Within r2SCAN0, ordered Sr0.25Ca0.75O [Pm-3m] is found to have a net spin moment of 0.00 Bohr magnetons per atom.

The (01-12) face of takedaite (Ca3B2O6) was studied in r²SCAN, where its surface energy σ equals 0.85 J/m^2.

The (201) face of Zr2Hf2C3 [C2/m] was studied in r²SCAN, where its workfunction equals 3.07 eV.

Within r²SCAN, ThPt2 [I4/mmm] is found to have a net spin moment of 0.00 Bohr magnetons per atom.

HgAg2GeSeS3 [Pmn21] was studied in HSE06, where its calculated smallest direct gap equals 1.07 eV.

Within r²SCAN, WMo3 [Fm-3m] is found to have a bandwidth of hyperbolic dispersion of 0.00 eV, a C* value in CIELAB colour space of 3, a L* of 80.2, an a* of 2, a yellowness (b*) of -2 and a minimum plasma frequency over polarization directions of 7.39 eV.

alpha-CoV2O6 [C2/m] was studied in r2SCAN+U, with HSE06's ε∞, where its static relative permittivity equals 14.0.

The (001) surface of Ni3ZnB2 [C2/m] (no spin) was studied in r²SCAN, where its workfunction equals 3.74 eV.

Within r2SCAN+rVV10, from the optical spectrum, Ru3W [P-6m2] is found to have an ω_p,intra of 7.04 eV.

ZnIn2O4 [P4122] was studied in r²SCAN, where its volume equals 12.6 A^3/atom.

RhAlO3 [P63/mmc] was studied in r²SCAN, where its volume equals 9.9 A^3/atom.

Experimentally, AlMn (phase not stated) has a saturation magnetisation of 0.73 T. Experimentally, AlMn (τ, P4/mmm) has an ordered moment of 1.94 μB (for Mn). L10 AlMn was studied in r²SCAN, where its largest local moment equals 3.16 μ_B, its J_s equals 0.00 T, its unsigned degree of spin polarisation at E_F equals 0.00 % and its FM stabilisation energy against the most favourable competing order equals -47 meV per magnetic atom.

Within r²SCAN, Sc6Ni5 [Immm] is found to have a net spin moment of 0.00 Bohr magnetons per atom.

SnHgSr [P63mc] was studied in r2SCAN, for the best-conducting or the mean polarisation (remark: above a zero of ε1 at 0.34 eV that is too damped to count), where its lowest plasmon energy for the electric field along the most conductive direction or averaged over directions equals 10.51 eV.

When GaInS3 (P61) is measured, the band gap is 2.73 eV (imaging spectroscopic ellipsometry). GaInS3 [P61] was studied in HSE06, where its calculated smallest direct gap equals 3.21 eV.

Experiment gives CuAg3S2 (I41/amd) a volume of 18.41 Å³/atom (diffraction). CuAg3S2 [I41/a] was studied in r²SCAN, where its volume equals 19.2 A^3/atom.